{"compound": "HfTeSe4", "space_group": "P2/m", "method": "HSE", "calculated band gap [eV]": 1.2}
{"compound": "Hf4ZnN2", "space_group": "Cmcm", "method": "r²SCAN", "volume [Å³ per atom]": 15}
{"compound": "In2TeS2", "space_group": "I41md", "method": "r²SCAN+rVV10", "density [g/cm³]": 4.52, "energy above competing phases [meV/atom]": 36, "cohesive energy [eV/atom]": 3.39}
{"compound": "ZnGa2GeN4", "space_group": "I-42m", "method": "r²SCAN+rVV10", "energy of formation [eV per atom]": -0.5}
{"compound": "Sr2ZnSi3", "space_group": "Imm2", "system": "spin-orbit: if heavy", "method": "r²SCAN with the coupling to phonons", "Sommerfeld coefficient γ in r2SCAN, with any correction for spin-orbit coupling [mJ/(mol K²)]": 8.63}
{"compound": "Sc3TiNi4", "space_group": "P4/mmm", "method": "r²SCAN", "bulk modulus [GPa]": 127}
{"compound": "BaCu2O2", "space_group": "I41/amd", "method": "r²SCAN", "volume [Å³ per atom]": 16, "experimental value": "volume = 16.48 Å³/atom (diffraction)"}
{"compound": "Cu5Ag4", "space_group": "I4/mmm", "method": "r²SCAN", "density [g/cm³]": 9.84, "energy above competing phases [meV/atom]": 47, "cohesive energy [eV/atom]": 3.39, "states at Fermi level [per eV per atom]": 0.29}
{"compound": "BaSn3", "space_group": "P63/mmc", "method": "r²SCAN", "shear modulus [GPa]": 16, "Young's modulus [GPa]": 41}
{"compound": "K4GaAl2Si3O12Br", "space_group": "Cc", "method": "HSE", "calculated least direct gap [eV]": 5.78}
{"compound": "CsCl-type HfRu", "method": "r²SCAN", "phonon-limited resistivity at 300 K along the best direction in r2SCAN [μΩ cm]": 5.57, "ratio of the highest to the lowest resistivity by direction in r2SCAN": 1.00, "phonon-limited resistivity at 77 K by Ziman's formula in r2SCAN [μΩ cm]": 0.76, "rise of the phonon-limited resistivity with temperature at 300 K in r2SCAN [% per K]": 0.368, "Drude lifetime of the electrons at 300 K in r2SCAN [fs]": 50.2, "plasma energy in r2SCAN [eV]": 4.18}
{"compound": "HfGeO4", "space_group": "I41/amd", "method": "r²SCAN+rVV10", "calculated band gap [eV]": 5.0}
{"compound": "half-Heusler MnNiSb", "space_group": "F-43m", "method": "r²SCAN", "net moment [μB per atom]": 1.4, "experimental value": "saturation moment per atom = 1.28 μB (C1b)"}
{"compound": "Mg4VO5", "space_group": "C2/m", "system": "element: O", "method": "HSE06, with a core hole", "range of the O 1s binding energies over the sites in HSE06 [eV]": 0.06}
{"compound": "K2AsS3", "space_group": "C2/m", "method": "HSE", "calculated least direct gap [eV]": 3.05}
{"compound": "PbHoCuSe3", "space_group": "Pnma", "system": "gap: HSE06", "method": "r²SCAN+rVV10 with the gap of HSE06, with independent particles", "thickness for an optical density of 3 at 193 nm [nm]": 51, "film's refractive index n at 193 nm": 1.61, "film's extinction coefficient k at 193 nm": 2.13}